Simulation summary

Q: What does DFT (r2SCAN) give for FeInB2O6 (space group R-3) (parallel spin configuration)?
A: The largest spin moment on one atom is 4.155 μB.

Task: estimate the hybrid DFT (HSE06) result for W2V2STe7 (space group P3m1) (-1% biaxial strain in the (0001) plane).
Answer: largest spin moment on one atom 1.395 μB

Q: What does hybrid DFT (HSE06) give for MnHgTe2 (space group P3m1) (using the HgZnTe2 cell parameters)?
A: The largest spin moment on one atom is 4.471 μB.

Q: What does hybrid DFT (HSE06) give for HMnOF (space group Cmc21)?
A: The largest spin moment on one atom is 4.611 μB.

Q: What does sX-LDA give for Re3S3SeTe2 (space group Cm) (remark: doubtful)?
A: The largest spin moment on one atom is 1.292 μB.

Measurements on KFeSe2 (C2/c) find an ordered moment of 3 μB (for Fe, give or take 0.2).
Q: What does DFT (PBEsol) give for KFeSe2 (space group C2/c)?
A: The largest spin moment on one atom is 2.691 μB.

Task: estimate the HSE03 result for VHfSe3Te (space group Pm) (using the HfTaSe3Te cell parameters).
Answer: largest spin moment on one atom 1.813 μB

Task: estimate the N12-SX result for CrBrI2 (space group Amm2) (remark: not the ground state).
Answer: largest spin moment on one atom 2.854 μB

Q: What does LDA+SOC give for beta-oxygen (O)?
A: The largest spin moment on one atom is 0.800 μB and the largest orbital moment on one atom, in size is 0.000 μB.

Task: estimate the mBJ result for CsK2MnS4 (space group I-42m).
Answer: largest spin moment on one atom 1.725 μB

Task: estimate the r2SCAN+rVV10 result for MnCaBaO4 (space group I4mm) (uniaxial strain ε = +0.5% along [001]).
Answer: largest spin moment on one atom 2.546 μB

Task: estimate the r2SCAN+rVV10 result for CoC4N2H4I2 (space group Cmmm).
Answer: largest spin moment on one atom 0.974 μB

Task: estimate the HSE06+D3(BJ) result for SnZrMo2S8 (space group Amm2).
Answer: largest spin moment on one atom 1.123 μB

Task: estimate the r2SCAN+rVV10 result for MnLa2CdO6 (space group R3) (R3 atomic arrangement with 43% mixed pairs).
Answer: largest spin moment on one atom 2.649 μB

Task: estimate the PBEsol0 result for ZrNiO3 (space group R-3).
Answer: largest spin moment on one atom 1.721 μB

Q: What does hybrid DFT (HSE06) give for CrPbF6 (space group R-3m) (remark: doubtful: the cells may be in different spin or electronic states, so their differences needn't come from the stated change)?
A: The largest spin moment on one atom is 2.027 μB.

Task: estimate the PBEsol+SOC result for RhCs2F6 (space group P-3m1).
Answer: largest spin moment on one atom 0.563 μB and largest orbital moment on one atom, in size 0.361 μB

Q: What does LDA+U give for ReU3O12 (space group Im-3m) (biaxial ε∥ = +1.5%, (110) plane)?
A: The largest spin moment on one atom is 0.810 μB.

In experiments on FePd3 (Cu3Au type, Pm-3m), the ordered moment is 2.86 μB (for Fe).
Task: estimate the LDA (VWN) result for FePd3 (space group Pmmn) (spins up-down-up-down).
Answer: largest spin moment on one atom 3.178 μB and energy relative to the parallel start 145.7 meV per Fe atom

Task: estimate the hybrid DFT (HSE06) result for Fe3N2 (space group I4/mmm) (spins antiparallel between neighbouring (110) planes).
Answer: largest spin moment on one atom 3.241 μB

Task: estimate the hybrid DFT (HSE06) result for YFe3B4O12 (space group R32) (at 16 GPa).
Answer: largest spin moment on one atom 4.272 μB

As measured, unstrained Fe (γ (fcc)) has an ordered moment of 0.7 μB (for Fe, precipitates in fcc copper, 1.5-4.6 K, neutron diffraction).
Task: estimate the DFT (PBEsol) result for Fe (space group Fm-3m) (+1% uniaxial strain along [111]) (remark: doubtful).
Answer: largest spin moment on one atom 0.430 μB and energy relative to the unstrained cell 1.705 meV/atom

Task: estimate the WC+U result for MnAg2SeO6 (space group R3) (parallel spin configuration).
Answer: largest spin moment on one atom 2.916 μB

Task: estimate the DFT (PBEsol) result for AlCrF6 (space group P4/mmm) (P4/mmm atomic arrangement with 67% mixed pairs).
Answer: largest spin moment on one atom 2.452 μB and energy relative to the Fm-3m order 8.681 meV/atom